DFT results

Q: What does WC give for Ag1 Au1 Sn2 (P4/mmm, no. 123)?
A: The calculated electronic band gap is 0.0 eV.

Experimentally, AgInSe2 (I-42d) has a volume of 27.27 Å³/atom (diffraction).
Q: What does r2SCAN give for chalcopyrite silver indium selenide?
A: The cell volume per atom is 28 Å³ per atom.

Task: estimate the r2SCAN result for C1 Ga4 O4 (I4̄, no. 82) (+1.5% [110] uniaxial strain).
Answer: strain-induced change in total energy 1.154 meV per atom and σ (uniaxial, tension positive) 1.937 GPa

Q: What does HSE06 give for CaY2TiO6 (R3)?
A: The calculated electronic band gap is 5.3 eV.

Task: estimate the PET-MAD-S 1.6 (machine-learned potential) result for Ag8 F6 S1 (R3̄, no. 148).
Answer: frequency of the lowest Γ-point optical mode (negative values denote imaginary frequencies) 14.53 cm^-1

Task: estimate the PBEsol result for Bi1 Br6 Cs1 Li2 (R3̄, no. 148).
Answer: electron band mass 0.70 m0

Experiment gives Mg2SiO4 (forsterite) a refractive index of 1.67 (at 589 nm, single value for birefringent crystal).
Q: What does HSE06+BSE give for Mg2SiO4 (P-3m1)?
A: The refractive index at 589 nm including excitonic effects is 1.710.

Task: estimate the PBEsol result for ordered Ba₀.₂₅Ca₀.₇₅Pb₂ (R32, no. 155).
Answer: frequency of the lowest Γ-point optical mode (negative values denote imaginary frequencies) -57.80 cm^-1

Q: What does MACE-MPA-0 (machine-learned potential) give for Ti1 Zn1 Zr1 (P4/nmm, no. 129)?
A: The isotropic shear modulus μ (Hill approximation) is 32.36 GPa, the aggregate Young's modulus Y (VRH) is 86.87 GPa, the single-crystal elastic constant C11 is 125.1 GPa, the single-crystal elastic constant C12 is 59.28 GPa, the single-crystal elastic constant C13 is 88.46 GPa and the single-crystal elastic constant C33 is 106.0 GPa.

Q: What does PBEsol give for ordered Cs₀.₅K₀.₅SbS₀.₅TeSe₀.₅ (P1, no. 1)?
A: The electron band mass is 0.66 m0.

Task: estimate the HSE12s result for MoPt2Ni (P4/mmm).
Answer: electronic density of states near the Fermi level (within about 0.2 eV) 0.455 states/eV per atom, spin polarisation of the electronic states near the Fermi level 32.78 % and largest single-site spin moment (m_max) 2.162 μ_B

Task: estimate the rMS-RPBEl result for RbKHgTe (F-43m).
Answer: electron band mass 0.41 m0

Q: What does PBEsol give for Na2 Se4 Sn1 Zn1 (I4̄2m, no. 121)?
A: The electron band mass is 0.16 m0.

Task: estimate the r2SCAN result for HfNiCuIn (F-43m) (-3% biaxial strain in the (001) plane) (remark: without LO-TO splitting).
Answer: highest-frequency Γ mode without LO–TO splitting 194 cm^-1

Q: What does PBEsol give for BaAgAl (P4/nmm)?
A: The frequency of the lowest Γ-point optical mode (negative values denote imaginary frequencies) is 33.86 cm^-1, the phonon resistivity ρ_ph perpendicular to c at T = 300 K is 71.07 μΩ cm, the c-axis electron-phonon resistivity at 300 K is 307.0 μΩ cm, the EPC constant λ is 1.115 and the mean free path l_e of conduction electrons at 300 K is 1.858 nm.

Q: What does PBEsol give for ordered In₀.₂₅Al₀.₇₅P₀.₅Sb₀.₅ (P3m1, no. 156)?
A: The enthalpy of formation is -0.2 eV atom⁻¹.

Task: estimate the r2SCAN result for C8 Y1 (P6/mmm, no. 191).
Answer: crystal density 3.296 g/cm³, avg. NN distance r_NN 1.560 Å, unit-cell edge length a 4.994 Å, c lattice constant 4.315 Å and average distance from the Y site to its 12 nearest neighbors 2.601 Å

Task: estimate the SevenNet-l3i5 (machine-learned potential) result for Ba1 Ge1 Li2 O4 (I4̄2m, no. 121).
Answer: cell volume per atom 14 Å³ per atom

Task: estimate the PET-OMat-S (machine-learned potential) result for B1 In1 Li2 S4 (I4̄, no. 82) (remark: without LO-TO splitting).
Answer: highest-frequency Γ mode without LO–TO splitting 604 cm^-1

Task: estimate the r2SCAN result for Co1 Nb1 Si1 (P6̄2m, no. 189) (remark: doubtful).
Answer: bulk resistivity at room temperature 162 μΩ cm

Q: What does PBEsol give for Sc2 Sn1 Te4 (Cmmm, no. 65)?
A: The electronic density of states near the Fermi level (within about 0.2 eV) is 0.426 states/eV per atom, the isotropic shear modulus μ (Hill approximation) is 25.78 GPa, the aggregate Young's modulus Y (VRH) is 65.38 GPa, the Hill-averaged Poisson ratio is 0.268, the polycrystalline longitudinal sound velocity is 3.682 km/s and the transverse sound velocity v_t of the polycrystalline aggregate is 2.072 km/s.

Task: estimate the LDA result for BaTiN2 (I-42d).
Answer: cell volume per atom 16 Å³ per atom

Task: estimate the PBEsol result for Br2 H1 K1 (R3̄m, no. 166) (uniaxial strain ∥ [11̄00]: -3.6%, transverse dimensions constant) (remark: without LO-TO splitting).
Answer: highest-frequency Γ mode without LO–TO splitting 1008 cm^-1

Experimentally, unstrained PdSe2 (orthorhombic puckered pentagonal layered, Pbca) has a highest zone-centre phonon of 271.5 cm⁻¹ (300 K, Raman).
Q: What does r2SCAN give for 1T-palladium diselenide (P3̄m1, no. 164) (-1% [0001] uniaxial strain) (remark: without LO-TO splitting)?
A: The highest-frequency Γ mode without LO–TO splitting is 230 cm^-1.